Simulation summary

Task: estimate the PBEsol result for trigonal Ru2IrNi [P3m1].
Answer: density of states within about 0.2 eV of the Fermi energy 0.969 states/eV per atom and mean Fermi speed 4.099 10⁵ m/s

As measured, Co (Im-3m) has an ordered moment of 1.7 μB (film, for Co).
Task: estimate the PBEsol result for Co [Im-3m].
Answer: density of states within about 0.2 eV of the Fermi energy 1.488 states/eV per atom, mean Fermi speed 3.160 10⁵ m/s, spin polarisation near the Fermi level -80.59 % and maximum local spin moment 1.700 μB

Q: What does r2SCAN give for MgIn2TiO6 [P4/mmm]?
A: The density of states within about 0.2 eV of the Fermi energy is 0.164 states/eV per atom.

Task: estimate the PBE result for TaNbP2 [Pmm2].
Answer: density of states within about 0.2 eV of the Fermi energy 0.178 states/eV per atom

Q: What does PBEsol give for rhombohedral vanadium sesquioxide [R-3m]?
A: The density of states within about 0.2 eV of the Fermi energy is 0.417 states/eV per atom.

Q: What does PBEsol give for orthorhombic ordered Hf0.25Ti0.75Si [Pmmm] (-0.75% uniaxial strain parallel to [001])?
A: The density of states within about 0.2 eV of the Fermi energy is 0.531 states/eV per atom, the strain energy per atom is 0.474 meV/atom and the longitudinal stress in uniaxial tension (+) or compression (−) is -1.315 GPa.

Q: What does LDA give for CsCl-type TiCu?
A: The density of states within about 0.2 eV of the Fermi energy is 1.838 states/eV per atom and the mean Fermi speed is 2.046 10⁵ m/s.

In experiments on CoNi (Fm-3m), the ordered moment is 1.8 μB (for Co, neutron diffraction).
Q: What does rVV10 give for rhombohedral CoNi [R-3m]?
A: The density of states within about 0.2 eV of the Fermi energy is 1.170 states/eV per atom, the mean Fermi speed is 3.241 10⁵ m/s, the spin polarisation near the Fermi level is -72.90 % and the maximum local spin moment is 1.683 μB.

Q: What does WC give for trigonal IrPtO4 [P-3m1] (+1.6% (0001) biaxial strain, out-of-plane dimension fixed)?
A: The density of states within about 0.2 eV of the Fermi energy is 0.461 states/eV per atom.

Experiment gives Fe (Im-3m) a shear modulus of 82 GPa (α, 293 K), a Young's modulus of 210 GPa (α, 293 K) and a C11 of 237 GPa (α, single crystal).
Task: estimate the PBEsol result for bcc iron.
Answer: density of states within about 0.2 eV of the Fermi energy 0.941 states/eV per atom, mean Fermi speed 4.129 10⁵ m/s, spin polarisation near the Fermi level 46.48 %, G_H 102.0 GPa, polycrystalline Young's modulus (Hill) 264.7 GPa and elastic modulus C11 313.2 GPa

Q: What does r2SCAN give for WMoSi4 [C2/m] (+2.25% biaxial strain in the (001) plane)?
A: The density of states within about 0.2 eV of the Fermi energy is 0.095 states/eV per atom.

Task: estimate the r2SCAN result for orthorhombic In2Al2N3P [Pmm2] (under biaxial strain of +2.25% in the (001) plane).
Answer: density of states within about 0.2 eV of the Fermi energy 0.050 states/eV per atom, strain energy per atom 6.509 meV/atom and half-trace of the in-plane stress tensor (compression negative) 3.127 GPa

Q: What does LDA give for hexagonal MoTaS4 [P-6m2]?
A: The density of states within about 0.2 eV of the Fermi energy is 0.406 states/eV per atom, the G_H is 41.20 GPa, the polycrystalline Young's modulus (Hill) is 102.8 GPa, the elastic modulus C11 is 226.7 GPa, the elastic modulus C12 is 67.66 GPa and the elastic modulus C13 is 12.10 GPa.

Task: estimate the PBEsol result for epsilon-Hf3N2.
Answer: density of states within about 0.2 eV of the Fermi energy 0.341 states/eV per atom

Q: What does PBE give for a 2D slab of TiZrPTe2 (+4.8% in-plane uniaxial strain perpendicular to the shortest lattice vector, other dimensions fixed)?
A: The density of states within about 0.2 eV of the Fermi energy is 0.440 states/eV per atom, the strain energy per atom is 18.23 meV/atom and the uniaxial stress as force per unit width (positive for tension) is 4.920 N/m.

Q: What does revPBE give for cubic Laves phase HfMo2 (uniaxial [110] strain of +1%, laterally clamped)?
A: The density of states within about 0.2 eV of the Fermi energy is 0.532 states/eV per atom.